Calculated properties

compound & space group & case & experimental value & method & remark & result \\
\hline
MgAs$_2$O$_6$ & P$\bar{3}$1m, trigonal & -2.4% axial strain along [11$\bar{2}$0] at fixed cross-section & - & HSE06+BSE & - & n at 589 nm including e–h interaction 1.897 \\
Mg4SeTe3 & I-42m & +1.6% biaxial strain in the (001) plane, other dimensions held & - & hybrid DFT (HSE06) & - & computed VBM–CBM gap 2.9 eV \\
AuPtRuV & Pmmm, orthorhombic & - & - & DFT-PBEsol & without LO-TO splitting & ω$_{max}$(Γ) 225 cm⁻¹ \\
AlIn$_4$Sb$_5$ & I$\bar{4}$m2, tetragonal & - & - & PET-OMat-S+D3(BJ) (machine-learned potential) & without LO-TO splitting & ω$_{max}$(Γ) 303 cm⁻¹ \\
Mo$_2$WTaN$_4$ & Amm2, orthorhombic & - & - & PET-OMat-S (machine-learned potential) & - & Hill-averaged shear modulus G$_H$ 166.0 GPa; isotropic Young's modulus in the Voigt–Reuss–Hill (VRH) scheme 431.6 GPa; Hill-averaged Poisson ratio 0.300; longitudinal wave velocity of the polycrystalline aggregate 6.898 km s⁻¹; transverse elastic wave velocity in the polycrystal 3.688 km s⁻¹; Debye temperature from elastic constants 561.5 K \\
MgGeSbAsO$_8$ & Cm, monoclinic & - & - & DFT-PBEsol & - & Hill-averaged shear modulus G$_H$ 43.03 GPa; isotropic Young's modulus in the Voigt–Reuss–Hill (VRH) scheme 107.6 GPa; highest Γ-point phonon frequency of the simulation cell 897.9 cm⁻¹; mixing enthalpy with respect to C2/m MgGeSb$_2$O$_8$ and C2/m MgGeAs$_2$O$_8$ 16.12 meV atom⁻¹; Hill-averaged Poisson ratio 0.250; longitudinal wave velocity of the polycrystalline aggregate 5.137 km s⁻¹ \\
33R-silicon carbide & R3m, rhombohedral & (11$\bar{2}$0) plane strained biaxially by -0.5% & unstrained SiC (P3m1): volume = 10.33 Å³/atom (diffraction) & Tersoff (force field) & - & volume 10 Å³/atom \\
Sn$_2$Sc$_6$O & P$\bar{3}$m1, trigonal & - & - & DFT-PBEsol & - & lowest optical phonon frequency at Γ (imaginary shown as negative) 108.1 cm⁻¹; phonon-limited in-plane resistivity ρ$_{ab}$ at 300 K 56.94 μΩ-cm; ρ$_c$ (phonon-limited, 300 K) 82.72 μΩ-cm; total EPC strength λ 0.323; electron MFP at 300 K 3.030 nm \\
Hg$_2$BeS$_3$ & Imm2, orthorhombic & - & - & PET-OMat-S (machine-learned potential) & - & volume 22 Å³/atom \\
MoCs$_2$O$_2$S$_2$ & C2/c, monoclinic & -3.6% (001) biaxial strain, out-of-plane dimension fixed & - & DFT (r2SCAN) & without LO-TO splitting & ω$_{max}$(Γ) 893 cm⁻¹ \\
WLuF$_6$ & Fm$\bar{3}$m, cubic & - & - & DFT (r2SCAN) & doubtful & lowest optical phonon frequency at Γ (imaginary shown as negative) 42.82 cm⁻¹ \\
LiBSiS4 & I-4 & - & - & DFT (r2SCAN) & - & volume 18 Å³/atom \\